Simulation summary

1. monoclinic CuSeCl₅ (C2, no. 5), temperature: 300, bands: hse06, carriers: electrons, doping: 19: phonons at Γ and the response to a field (r²SCAN+U+rVV10) ε_static as supplied to AMSET 13.2, effective polar optical phonon energy ħω_po 31 meV
2. tetragonal ZnMn₄N₅ (I4/m, no. 87): r2SCAN meta-GGA ρ 6.38 g/cm3, decomposition energy (negative if stable) 34 meV per atom, cohesive energy per atom 4.27 eV/atom, DOS at EF 0.13 per eV per atom
3. orthorhombic ordered W₀.₅Mo₀.₅SeS (Pmc2₁, no. 26): HSE06 hybrid DFT computed band gap 1.36 eV; vs measured: W0.5Mo0.5SeS (alloy, P63/mmc): optical gap 1.74 eV (nanostructure, UV-Vis absorbance)
4. orthorhombic Ti₂GeO₆ (Pnnm, no. 58): HSE06 hybrid DFT computed min. direct gap 3.27 eV, computed band-gap energy (incl. SOC) 3.27 eV